Simulation summary

formula & symmetry & case & experiment & method & remark & result \\
\hline
WNbS$_2$Se$_2$ & P3m1, trigonal & - & - & PBE & - & DOS within ~0.4 eV of E$_F$ 0.386 states/eV per atom \\
Ge$_5$SnSiC$_5$ & Pm, monoclinic & - & - & r2SCAN & - & ΔE$_f$ 0.69 eV atom⁻¹ \\
HfNbC2 & Pmmn & (010) surface, 9.1 Å film & - & PBE & - & electron work function 3.69 eV \\
Bi$_2$Sb$_2$Se$_3$Te$_3$ & C2/m, monoclinic & (010)-oriented surface, 6.3 Å film & - & PBEsol & - & surface energy per unit area 0.52 J m⁻² \\
Te5Se & C2 & (100) surface, 5.8 Å film & - & HSE06@PBE & - & ionisation energy 5.72 eV \\
KAuCl4 & P21/c & - & formation enthalpy -609 kJ/mol (isoperibol solution calorimetry) & PBEsol & doubtful: it includes the strain energy of another functional's geometry & ΔE$_f$ -0.95 eV atom⁻¹ \\
Ni$_5$Fe$_2$Mn & Cmmm, orthorhombic & aluminum dopant on an iron site (Al$_\text{Fe}$) (site 1 of 2), 25% Al & - & PBE & - & DOS within ~0.4 eV of E$_F$ 0.937 states/eV per atom; spin polarization P close to the Fermi level -18.05 %; total spin magnetic moment of the cell 18.4 μ_B; maximum local spin moment 2.776 μ_B \\
InYN$_2$ & P4/mmm, tetragonal & neutral indium on the yttrium site (In$_\text{Y}$), 32-atom cell & - & PBE & - & DOS within ~0.4 eV of E$_F$ 0.053 states/eV per atom \\